{"compound": "Zn₄P₆N₁₂Se", "space_group": "I4̄3m, #217", "system": "N-site O (ON), 1 out of 24", "method": "r2SCAN meta-GGA", "lattice parameter a [angstrom]": 8.257, "mean dopant-site bond length (CN = 2) [angstrom]": 1.656, "relative variation of the volume per atom [%]": 1.141}
{"compound": "galena (PbS)", "system": "Pb-site Pd (PdPb), 1 out of 16", "method": "r2SCAN meta-GGA", "lattice parameter a [angstrom]": 5.918, "mean dopant-site bond length (CN = 6) [angstrom]": 2.724, "relative variation of the volume per atom [%]": -2.833}
{"compound": "chalcopyrite CuGaSe₂", "system": "Se-site S (SSe), 1 out of 16", "method": "r2SCAN meta-GGA", "lattice parameter a [angstrom]": 5.593, "unit-cell edge length c [angstrom]": 11.05, "mean dopant-site bond length (CN = 4) [angstrom]": 2.305, "relative variation of the volume per atom [%]": -0.976}
{"compound": "ordered Sn₀.₆Si₀.₄", "space_group": "Imm2, #44", "method": "r2SCAN meta-GGA", "lattice parameter a [angstrom]": 4.306, "lattice parameter b [angstrom]": 21.71, "unit-cell edge length c [angstrom]": 6.062, "theoretical density [g/cm3]": 4.833, "average nearest-neighbor distance ⟨d_NN⟩ [angstrom]": 2.561, "mean Si–neighbor distance (4 nearest neighbors) [angstrom]": 2.525}
{"compound": "CaAl₂Si₂", "space_group": "P6₃/mmc, #194", "system": "Si-site As (AsSi), 1 out of 12", "method": "r2SCAN meta-GGA", "lattice parameter a [angstrom]": 4.148, "unit-cell edge length c [angstrom]": 14.21, "mean dopant-site bond length (CN = 4) [angstrom]": 2.578, "relative variation of the volume per atom [%]": 0.053}
{"compound": "Co₂Pd₉Au", "space_group": "P4/mmm, #123", "system": "Co-site Mn (MnCo), 1 out of 8", "method": "DFT (PBEsol)", "lattice parameter a [angstrom]": 3.847, "unit-cell edge length c [angstrom]": 11.57, "mean dopant-site bond length (CN = 12) [angstrom]": 2.712, "relative variation of the volume per atom [%]": 0.349}
{"compound": "Ge", "space_group": "P-3m1", "system": "Mo substituting for Ge, 1 in 36", "method": "r2SCAN meta-GGA", "lattice parameter a [angstrom]": 4.006, "unit-cell edge length c [angstrom]": 6.610, "mean dopant-site bond length (CN = 4) [angstrom]": 2.494, "relative variation of the volume per atom [%]": 0.760}
{"compound": "Sc4Ru3Pd", "space_group": "P4/mmm", "method": "r2SCAN meta-GGA", "lattice parameter a [angstrom]": 4.538, "unit-cell edge length c [angstrom]": 6.433}
{"compound": "Ga5AlAs3Sb3", "space_group": "Pm", "system": "Ge substituting for Ga (site 3 of 5), 1 in 10", "method": "DFT (PBEsol)", "lattice parameter a [angstrom]": 7.264, "lattice parameter b [angstrom]": 4.196, "unit-cell edge length c [angstrom]": 10.24, "mean dopant-site bond length (CN = 4) [angstrom]": 2.606, "relative variation of the volume per atom [%]": 1.080}
{"compound": "Co", "space_group": "P6/mmm, #191", "measured": "Co (P63/mmc): density = 8.71 g/cm³ (288 to 293 K)", "method": "DFT (PBEsol)", "lattice parameter a [angstrom]": 3.897, "unit-cell edge length c [angstrom]": 2.398, "theoretical density [g/cm3]": 9.311, "average nearest-neighbor distance ⟨d_NN⟩ [angstrom]": 2.299, "shortest interatomic distance [angstrom]": 2.250}
{"compound": "CaPtAl", "space_group": "Pnma, #62", "measured": "a = 7.158, b = 4.285, c = 7.754 Å (293 K, diffraction, on the paper's own axes)", "method": "r2SCAN meta-GGA", "lattice parameter a [angstrom]": 7.135, "lattice parameter b [angstrom]": 4.301, "unit-cell edge length c [angstrom]": 7.782, "theoretical density [g/cm3]": 7.291, "average nearest-neighbor distance ⟨d_NN⟩ [angstrom]": 2.700, "shortest interatomic distance [angstrom]": 2.563}
{"compound": "Au₃In₃Sn₂", "space_group": "Pmm2, #25", "method": "DFT (PBEsol)", "lattice parameter a [angstrom]": 3.338, "lattice parameter b [angstrom]": 3.369, "unit-cell edge length c [angstrom]": 15.87, "theoretical density [g/cm3]": 10.91, "average nearest-neighbor distance ⟨d_NN⟩ [angstrom]": 3.037, "shortest interatomic distance [angstrom]": 2.839}
{"compound": "CoAl₅", "space_group": "I4/mcm, #140", "system": "Co-site Fe (FeCo), 1 out of 4", "method": "DFT (PBEsol)", "lattice parameter a [angstrom]": 6.204, "unit-cell edge length c [angstrom]": 9.525, "mean dopant-site bond length (CN = 10) [angstrom]": 2.501, "relative variation of the volume per atom [%]": 0.201}
{"compound": "Al₇N₂As₅", "space_group": "Cm, #8", "system": "As-site Te (TeAs) (site 3 of 3), 1 out of 10", "method": "r2SCAN meta-GGA", "lattice parameter a [angstrom]": 6.401, "lattice parameter b [angstrom]": 26.97, "unit-cell edge length c [angstrom]": 3.767, "mean dopant-site bond length (CN = 4) [angstrom]": 2.684, "relative variation of the volume per atom [%]": 1.820}
{"compound": "Ba2BiTaO6", "space_group": "R-3", "method": "DFT (PBEsol)", "lattice parameter a [angstrom]": 6.072, "unit-cell edge length c [angstrom]": 14.59}
{"compound": "antiperovskite Ca3SnO", "space_group": "Pm-3m", "measured": "a = 4.834 Å (diffraction)", "method": "r2SCAN meta-GGA", "lattice parameter a [angstrom]": 4.827, "theoretical density [g/cm3]": 3.764, "average nearest-neighbor distance ⟨d_NN⟩ [angstrom]": 2.614, "mean Sn–neighbor distance (12 nearest neighbors) [angstrom]": 3.413}
{"compound": "Mg₂CdZn₃O₆", "space_group": "Pm, #6", "method": "r2SCAN meta-GGA", "lattice parameter a [angstrom]": 4.592, "lattice parameter b [angstrom]": 3.275, "unit-cell edge length c [angstrom]": 9.927}
{"compound": "Pd₅AuAs", "space_group": "P4/mmm, #123", "system": "Pd-site In (InPd) (11-fold site), 1 out of 20", "method": "r2SCAN meta-GGA", "lattice parameter a [angstrom]": 4.000, "unit-cell edge length c [angstrom]": 7.107, "mean dopant-site bond length (CN = 2) [angstrom]": 2.726, "relative variation of the volume per atom [%]": 1.727}
{"compound": "LaRh₂B₂N", "space_group": "I4/mmm, #139", "method": "r2SCAN meta-GGA", "lattice parameter a [angstrom]": 3.905, "unit-cell edge length c [angstrom]": 9.903}
{"compound": "Zn2Si2As3Sb", "space_group": "C2", "system": "Bi substituting for Sb, 1 in 4", "method": "r2SCAN meta-GGA", "lattice parameter a [angstrom]": 12.51, "lattice parameter b [angstrom]": 5.725, "unit-cell edge length c [angstrom]": 5.760, "mean dopant-site bond length (CN = 4) [angstrom]": 2.640, "relative variation of the volume per atom [%]": 0.619}
{"compound": "NiSn₂", "space_group": "Pnma, #62", "method": "r2SCAN meta-GGA", "lattice parameter a [angstrom]": 5.059, "lattice parameter b [angstrom]": 4.069, "unit-cell edge length c [angstrom]": 11.70, "theoretical density [g/cm3]": 8.169, "average nearest-neighbor distance ⟨d_NN⟩ [angstrom]": 2.602, "shortest interatomic distance [angstrom]": 2.575}
{"compound": "RbNaCdO2", "system": "(001) film, about 7 Å thick (on the ordered crystal's own axes)", "method": "DFT (PBEsol)", "lattice parameter a [angstrom]": 7.443, "lattice parameter b [angstrom]": 10.02, "average nearest-neighbor distance ⟨d_NN⟩ [angstrom]": 2.242, "thickness excluding van der Waals radii [angstrom]": 5.835}
{"compound": "Cd3Zn3Se5Te", "space_group": "Cm", "method": "HSE06 hybrid DFT", "lattice parameter a [angstrom]": 14.10, "lattice parameter b [angstrom]": 4.236, "unit-cell edge length c [angstrom]": 11.98, "theoretical density [g/cm3]": 5.424, "average nearest-neighbor distance ⟨d_NN⟩ [angstrom]": 2.528, "interaxial angle β in the conventional cell [°]": 115.4}
{"compound": "Sn₄SbP₂", "space_group": "R3̄m, #166", "method": "r2SCAN meta-GGA", "lattice parameter a [angstrom]": 4.106, "unit-cell edge length c [angstrom]": 36.40, "theoretical density [g/cm3]": 6.173, "average nearest-neighbor distance ⟨d_NN⟩ [angstrom]": 2.825, "shortest interatomic distance [angstrom]": 2.715}
{"compound": "Ag₂In₂SSe₃", "space_group": "C2, #5", "system": "S-site Cl (ClS), 1 out of 4", "method": "r2SCAN meta-GGA", "lattice parameter a [angstrom]": 13.31, "lattice parameter b [angstrom]": 6.147, "unit-cell edge length c [angstrom]": 6.087, "mean dopant-site bond length (CN = 4) [angstrom]": 2.869, "relative variation of the volume per atom [%]": 2.296}
{"compound": "Ba₃LaRu₂O₉", "space_group": "P6₃/mmc, #194", "system": "Ru-site Rh (RhRu), 1 out of 4", "method": "r2SCAN meta-GGA", "lattice parameter a [angstrom]": 5.950, "mean dopant-site bond length (CN = 6) [angstrom]": 2.012}
{"compound": "MgV2O4", "space_group": "I41/amd", "system": "Sb substituting for V, 1 in 8", "method": "r2SCAN meta-GGA", "lattice parameter a [angstrom]": 5.974, "unit-cell edge length c [angstrom]": 8.554, "mean dopant-site bond length (CN = 6) [angstrom]": 2.001, "relative variation of the volume per atom [%]": 3.703}
{"compound": "ordered Sc₀.₇₅In₀.₂₅N", "space_group": "Pm3̄m, #221", "system": "N-site C (CN) (next to 6 Sc), x_C = 3.12%", "method": "DFT (PBEsol)", "lattice parameter a [angstrom]": 4.528, "mean dopant-site bond length (CN = 6) [angstrom]": 2.276, "relative variation of the volume per atom [%]": 0.272}
{"compound": "HfPd₉Zn₂", "space_group": "P4/mmm, #123", "system": "Zn-site Mg (MgZn), 1 out of 4", "method": "r2SCAN meta-GGA", "lattice parameter a [angstrom]": 3.933, "unit-cell edge length c [angstrom]": 11.71, "mean dopant-site bond length (CN = 12) [angstrom]": 2.782, "relative variation of the volume per atom [%]": 0.712}
{"compound": "HfZr₂Ru₃", "space_group": "P4/mmm, #123", "system": "Hf-site Y (YHf), 1 out of 4", "method": "r2SCAN meta-GGA", "lattice parameter a [angstrom]": 3.263, "unit-cell edge length c [angstrom]": 9.785, "mean dopant-site bond length (CN = 8) [angstrom]": 2.867, "relative variation of the volume per atom [%]": 1.283}
{"compound": "NaCl-type CdSe", "system": "Cd-site Zn (ZnCd), 1 out of 16", "method": "DFT (PBEsol)", "lattice parameter a [angstrom]": 5.625, "mean dopant-site bond length (CN = 6) [angstrom]": 2.766, "relative variation of the volume per atom [%]": -0.170}
{"compound": "ZrSn₃S₄Se₄", "space_group": "C2/m, #12", "system": "S-site Te (TeS) (next to 2 Sn and 1 Zr), 1 out of 8", "method": "r2SCAN meta-GGA", "lattice parameter a [angstrom]": 13.11, "lattice parameter b [angstrom]": 7.590, "unit-cell edge length c [angstrom]": 7.693, "mean dopant-site bond length (CN = 3) [angstrom]": 2.909, "relative variation of the volume per atom [%]": 2.682}